| formula | space group | system | functional | remark | result | observed |
|---|---|---|---|---|---|---|
| WMoS4 | Pmma | - | LAK | - | calculated maximum bandgap in the neighbourhood of the Fermi energy 1.028 eV; calculated energy of the lowest unoccupied state relative to the highest occupied state 1.028 eV | WMoS4 (alloy, P63/mmc): band gap 1.4 eV (photoluminescence at ambient conditions) |
| Y2O3 | - | (100) film, about 11 Å thick | HSE06@PBE | - | CBM depth below vacuum 1.39 eV | - |
| Ni2AgIn | P-6m2 | - | DFT-PBEsol | - | volume per atom 15.8 Å³/atom | - |
| orthorhombic strontium stannate | Pnma | (001) surface, 5.8 Å thick film | DFT-PBE | - | CBM depth below vacuum 3.25 eV | - |
| BSb | F-43m | - | DFT-PBEsol | - | unit cell dimension a 5.234 Å; ρ 6.142 g/cm^3; mean nearest-neighbour distance 2.266 Å; average distance d_avg from Sb to the 4 nearest atoms 2.266 Å | - |
| GePBr | C2 | - | DFT-PBE | doubtful | density of states N(E) averaged over approximately EF ± 0.4 eV 0.112 states/eV per atom | - |
| NiCu2 | C2/m | - | DFT-PBE | - | calculated E_gap 0.00 eV | - |
| Al2Cu | P2/m | (001) surface, 13.2 Å thick film | DFT (LDA) | - | workfunction 4.34 eV | - |
| ditantalum nitride | P-3m1 | (10-10) surface, 10.8 Å thick film | PET-OMat-S (machine-learned potential) | - | surface energy 2.69 J/m^2 | - |
| Rb2Sn2O3 | R-3m | neutral missing Sn atom, relative to the pure elements, supercell of 28 atoms | MACE-MPA-0 (machine-learned potential) | - | formation enthalpy 2.30 eV | - |
| Fe3Ni | - | (111) surface slab, thickness ~8 Å, Mo replacing the outermost Fe atoms | DFT-PBEsol | - | total magnetic moment per atom 0.52 μ_B/atom | - |
| Mg4ZnO5 | C2/m | (100) surface, 8.6 Å thick film | DFT-PBEsol | - | surface energy 3.08 J/m^2 | - |